Q: What does DFT-HSE06 give for Fe₃AlInSi₃ (P-1) ((001) biaxial strain, ε_∥ = +2%, ε_⊥ = 0)?
A: The calculated electronic band gap is 1.0 eV.

Task: estimate the DFT-HSE06 result for Ge₄SeTe₃ (Pm) (at 2 gigapascals).
Answer: calculated electronic band gap 0.5 eV

Q: What does HSE06+D3 give for C₆Cl₂N₄S₂ (P2₁/c) (at 4 gigapascals)?
A: The calculated electronic band gap is 1.5 eV.

Measurements on LaCoO3 (R-3c) find a band gap of 0.5 eV (perovskite, low-spin state, t2g to eg gap).
Task: estimate the DFT-HSE06 result for rhombohedral perovskite lanthanum cobaltite.
Answer: calculated electronic band gap 2.6 eV

Q: What does DFT-HSE06 give for Zr2WTiTe8 (C2/m) (-4.5% biaxial strain in the (100) plane)?
A: The calculated electronic band gap is 0.0 eV.

Task: estimate the DFT-PBEsol result for Pb₂Ge₃HgTe₆ (C2/m) (constrained to the Pb₂Sn₃HgTe₆ lattice).
Answer: calculated electronic band gap 0.0 eV

Q: What does DFT-r2SCAN give for Ag₂Sb₂SeS₅ (Cm) (at 3 gigapascals)?
A: The calculated electronic band gap is 0.0 eV.

Q: What does vdW-DF2 give for Ag₆Cu (C2/m) (strained +5.4% in shear between [100] and [010])?
A: The calculated electronic band gap is 0.0 eV.

Experimentally, Ga2Al3N5 (alloy, P63mc) has a band gap of 5.0 eV (film, 10 K, band-edge photoluminescence peak).
Q: What does AM05 give for Ga₂Al₃N₅ (Imm2)?
A: The calculated electronic band gap is 3.2 eV.

Task: estimate the DFT-PBEsol result for HfTi₂Pt₄Sb₄ (Ama2) (remark: doubtful: it relaxed to a cell whose proportions differ from the given one's by over 8%).
Answer: calculated electronic band gap 0.7 eV

Task: estimate the DFT-HSE06 result for CaGaAsO (P6₃mc) (strained +2.25% in shear between [0001] and [1-100]).
Answer: calculated electronic band gap 2.4 eV

Task: estimate the DFT-HSE06 result for IrCo₈ (I4/mmm) (remark: doubtful: the cell isn't fully relaxed).
Answer: calculated electronic band gap 0.0 eV

Q: What does DD-r2SCANH give for Ca₂BiNbO₆ (C2/m) (-3% [010] uniaxial strain, lateral dimensions fixed)?
A: The calculated electronic band gap is 3.3 eV.

Task: estimate the DFT-HSE06 result for CdZn₃Se₃Te (Imm2).
Answer: calculated electronic band gap 1.5 eV

Q: What does DFT-HSE06 give for Sn₂Ge₅Te₇ (R-3m) (under uniaxial strain of +2% in the [0001] direction) (remark: doubtful: so small a gap may close between the k-points)?
A: The calculated electronic band gap is 0.1 eV.

Q: What does rMS-RPBEl give for Au₂PbSb (P4/mmm) (constrained to the Au₂SnSb lattice)?
A: The calculated electronic band gap is 0.0 eV.